AgGa2AsTe2 (space group I-4m2)
functional: r²SCAN+rVV10
volume per atom: 27.4 Å³/atom

Ca2Pd2Ga (space group C2/c)
functional: r2SCAN
volume per atom: 21.3 Å³/atom

Ge3 Pd1 Tb3 (space group C2/m)
functional: r2SCAN
volume per atom: 21.5 Å³/atom

Ag2 Rb1 Te2 (space group P2<sub>1</sub>/m)
functional: r²SCAN+rVV10
volume per atom: 28.5 Å³/atom

YTlSn (space group Cmcm)
functional: r²SCAN+rVV10
volume per atom: 26.5 Å³/atom

Co6 In1 Zn5 (space group P2/m)
functional: r2SCAN
volume per atom: 12.8 Å³/atom

As1 Cu1 K2 (space group Cmcm)
functional: HSE06
volume per atom: 28.4 Å³/atom

Co1 Sc1 Si1 (space group Pnma)
functional: r2SCAN
volume per atom: 14.5 Å³/atom

D03-ordered Fe<sub>3</sub>Co
functional: r2SCAN
volume per atom: 11.4 Å³/atom

B1 ScAs
functional: PBEsol
volume per atom: 19.8 Å³/atom
observed: volume 20.39 Å³/atom (diffraction)

DyIr2Si2 (space group P4/nmm)
functional: r2SCAN
volume per atom: 16.5 Å³/atom

In5 Sb3 Sn1 Te1 (space group P1)
functional: optB86b-vdW
volume per atom: 36.0 Å³/atom